First-principles data

Formula	Symmetry	Case	Theory	Volume [Å³/atom]	observed
AlHf$_{2}$Be$_{2}$Sb	P$\bar{6}$m2, #187	biaxial ε$_{∥}$ = +0.8%, (0001) plane	LDA	15.8	-
Cu$_{4}$ScY$_{3}$	Im$\bar{3}$m, #229	biaxial ε$_{∥}$ = +1%, (111) plane	r2SCAN	20.1	-
PtW$_{3}$	Pm$\bar{3}$m, #221	-	PBEsol	15.4	-
Na2ScBiSb	P4/nmm	+0.8% biaxial strain in the (001) plane	PET-OMat-S (machine-learned potential)	31.9	-
PdPt$_{3}$GeSi$_{3}$	Pm, #6	-	SevenNet-l3i5 (machine-learned potential)	15.7	-
wurtzite LiBr	P63mc	-1.5% uniaxial strain along [1-100]	PBEsol	24.4	unstrained LiBr (Fm-3m): volume 20.81 Å³/atom (diffraction)
GePN$_{3}$	Amm2, #38	-	PBEsol	11.8	-
InB$_{5}$N$_{4}$P$_{2}$	Cm, #8	-	rev-vdW-DF2	12.2	-